{"compound": "Sr3Sc2Ag2O5Se2", "space_group": "I4/mmm", "method": "DD-RSH-CAM", "computed band gap [eV]": 2.98, "expt.": "band gap 2.4 eV (polycrystal, 295 K, diffuse reflectance)"}
{"compound": "LuNbO4", "space_group": "Cmcm", "method": "HSE06", "computed band gap [eV]": 5.84}
{"compound": "InGa2AlSb4", "space_group": "P-42m", "system": "biaxially strained by +1% in the (001) plane", "method": "GW (G₀W₀@r²SCAN)", "computed band gap [eV]": 0.69}
{"compound": "Nb3Ru4Ir", "space_group": "I4/mmm", "method": "HSE06", "computed band gap [eV]": 0.00}